First-principles data

| Compound | Symmetry | Case | lab value | Method | Remark | Result |
|---|---|---|---|---|---|---|
| Lu₃CuS₃Te₂ | #189 | - | - | DFT-LDA | - | cell volume per atom 34 Å³/atom |
| HfTaNi6 | P-6m2 | +1% biaxial strain in the (11-20) plane | - | DFT (PBEsol) | - | D(E) averaged from about 0.2 eV below to about 0.2 eV above E_F 0.465 states/eV per atom; elastic strain energy 2.893 meV per atom; average in-plane stress (tensile positive) 3.988 GPa |
| RuNiGe2 | P21 | +3% biaxial strain in the (010) plane | - | DFT (PBE) | - | elastic strain energy 15.71 meV per atom; average in-plane stress (tensile positive) 5.974 GPa |
| Sn₂SSe₃ | #156 | biaxially strained by -2.25% in the (0001) plane, cell otherwise fixed | - | PBE+D3(BJ) | - | calculated VBM–CBM gap 0.4 eV |
| GeSi₅ | #8 | - | - | DFT-LDA | - | calculated minimum direct energy gap 0.406 eV |
| Sr₂TiSnO₆ | #99 | under biaxial strain of +2.25% in the (001) plane | - | DFT-LDA | doubtful | directional harmonic mean hole mass ⟨1/m_h*⟩⁻¹ 1.103 mₑ |
| CoIr₃Ni₂Si₃ | #119 | - | - | r2SCAN meta-GGA | - | magnetization M 0.3 Bohr magnetons per atom |
| defect chalcopyrite cadmium selenogallate | #82 | under biaxial strain of -1.5% in the (001) plane | unstrained CdGa2Se4 (I-4): band gap 2.43 eV | HSE06@PBE | - | calculated VBM–CBM gap 2.1 eV |
| Cu₂HgSiTe₄ | #5 | - | - | DFT (PBEsol) | - | cell volume per atom 27 Å³/atom |
| B₂NP | #160 | under biaxial strain of -2% in the (0001) plane | - | DFT (PBE) | without LO-TO splitting | highest optical phonon frequency at Γ 986 cm^-1 |
| AuCoO2 | R-3m | - | - | DFT (PBEsol) | - | ρ_calc 11.10 g cm⁻³; average nearest-neighbor distance 1.950 Å; lattice parameter a 2.862 Å; c 18.22 Å; average of the 6 shortest interatomic distances from the Co site 1.902 Å |
| HfZrTa2S8 | P422 | - | - | PET-MAD-S 1.6 (machine-learned potential) | without LO-TO splitting | highest optical phonon frequency at Γ 411 cm^-1 |
| TiTaVSi₆ | #3 | - | - | PET-MAD-S 1.6 (machine-learned potential) | - | isotropic shear modulus μ (Hill approximation) 134.7 GPa; modulus of elasticity (Hill average) 314.5 GPa; Poisson's ratio ν_H in the Hill approximation 0.167; polycrystalline longitudinal sound velocity 7.423 km/s; v_t (polycrystal) 4.691 km/s; Debye temperature (elastic) 645.2 K |
| MoReS₄ | #187 | at 2 GPa | - | PBE+D3(BJ) | - | D(E) averaged from about 0.2 eV below to about 0.2 eV above E_F 0.523 states/eV per atom |
| PdPtNi₂ | #65 | in the unit cell of FePtNi₂ | - | LAK | - | D(E) averaged from about 0.2 eV below to about 0.2 eV above E_F 0.698 states/eV per atom; mean magnitude of the group velocity on the Fermi surface 4.188 10⁵ m/s; spin polarization ratio near the Fermi energy -55.83 %; maximum spin magnetic moment on a single atom 0.949 μ_B |
| Sb₂SeTe₂ | - | free-standing 2D crystal, in-plane ε_xx = ε_yy = +0.75% | - | DFT (PBEsol) | - | CBM effective mass 0.10 mₑ |
| GaAlO₃ | #8 | under biaxial strain of +1% in the (100) plane | - | DFT (PBE) | - | lattice parameter a 12.07 Å; b 3.041 Å; c 5.851 Å; ρ_calc 4.617 g cm⁻³; average nearest-neighbor distance 1.848 Å; shortest O nearest-neighbour distance 1.798 Å |
| ZrTa3Si4 | Pmm2 | at 4.5 GPa | - | DFT (PBEsol) | - | first-shell Ta bond distance (max.) 2.944 Å; volumetric change -3.959 % |
| molybdenum monophosphide (MoP) | #194 | initialized in the NiAs-type phase | - | PET-MAD-S 1.6 (machine-learned potential) | - | energy per atom referenced to the WC-type structure 30.77 meV per atom |
| FeWSn₂ | #4 | under biaxial strain of +2.4% in the (010) plane | - | PET-OMat-S (machine-learned potential) | - | cell volume per atom 19 Å³/atom |
| GeSiO₄ | #4 | uniaxially strained by +3% along [100] | - | PBE+D3 | - | directional harmonic mean hole mass ⟨1/m_h*⟩⁻¹ 2.859 mₑ |
| θ-tantalum mononitride | #187 | uniaxially strained by +1.2% along [0001] | - | PET-OMat-S (machine-learned potential) | - | elastic strain energy 3.247 meV per atom; longitudinal stress in uniaxial tension (+) or compression (−) 7.793 GPa |
| PbBrI | P3m1 | +1.6% biaxial strain in the (0001) plane, other dimensions held | - | DFT-LDA | - | calculated VBM–CBM gap 2.1 eV |
| CaSc₂NbO₆ | #155 | at 3 GPa | - | DFT (PBE) | - | D(E) averaged from about 0.2 eV below to about 0.2 eV above E_F 0.441 states/eV per atom |